First-principles data

HLE17 run on orthorhombic C4H12Si [#62] finished: calculated band gap = 7.40 eV
DFT-PBEsol run on β-dialuminium titanium pentaoxide, +1% uniaxial strain along [001] finished: volume = 10.2 Å³/atom
SevenNet-0+D3(BJ) (machine-learned potential) run on monoclinic Mn2Mg2S3Se [#8] finished: volume = 22.5 Å³/atom
r2SCAN+SOC run on rhombohedral AlZn2Y4 [#166] finished: calculated band gap = 0.00 eV
BEEF-vdW run on orthorhombic CuMnSc2Si4 [#38], +1.2% biaxial strain in the (001) plane finished: volume = 14.8 Å³/atom
DFT-r2SCAN run on HgPb3Se2Te2 [Cmmm], +1.2% biaxial strain in the (010) plane (remark: doubtful) finished: energy relative to the unstrained cell = 3.494 meV/atom
DFT-r2SCAN run on InSeO3Cl [P21/m] finished: calculated smallest direct gap = 3.502 eV
DFT-PBEsol run on orthorhombic Ag3TeF8 [#21] finished: lattice constant a = 5.620 Å, lattice constant b = 11.08 Å, lattice constant c = 6.970 Å, density = 4.614 g/cm³, mean distance to the nearest neighbour = 2.122 Å
DFT-r2SCAN run on HfZrNi8As4 [Cmmm], -1% biaxial strain in the (100) plane finished: longest distance from Ni to its first shell of neighbours = 2.571 Å, strain normal to the (100) plane = 1.065 %
r2SCAN+D3(BJ) run on 2H-NbS2 [P63/mmc], -2% uniaxial strain along [11-20] finished: lattice constant c = 11.96 Å, density = 4.598 g/cm³, mean distance to the nearest neighbour = 2.460 Å, shortest distance from S to its first shell of neighbours = 2.460 Å, longest distance from S to its first shell of neighbours = 2.474 Å, mean transverse strain = 0.481 %; vs expt.: unstrained NbS2 (2H, P63/mmc): a = 3.31, c = 11.89 Å (diffraction); unstrained NbS2 (hexagonal, P63/mmc): density = 4.41 g/cm³
DFT (LDA) run on monoclinic ScGe2 (scandium digermanide) [#12] finished: density of states within about 0.2 eV of the Fermi level = 0.335 states/eV per atom
MGGAC run on trigonal InBN2 [#156], on the lattice of GaBN2 finished: calculated band gap = 1.97 eV
SCAN run on monoclinic La3B2C2As2 [#12] finished: density of states within about 0.2 eV of the Fermi level = 0.255 states/eV per atom
DFT-PBEsol run on Nb2AlC MAX phase [P63/mmc], +1.2% shear strain between [1-100] and [11-20] finished: density of states within about 0.2 eV of the Fermi level = 0.396 states/eV per atom, energy relative to the unstrained cell = 0.733 meV/atom, shear stress = 1.380 GPa
DFT-HSE06 run on orthorhombic CdAg2SiSe2Te2 [#42], -1% biaxial strain in the (001) plane finished: calculated band gap = 0.89 eV
DFT-r2SCAN run on monoclinic Sn6Ag3Ni2Co [#6], on the lattice of CoNi2Ag3Al6 finished: density of states within about 0.4 eV of the Fermi level = 0.395 states/eV per atom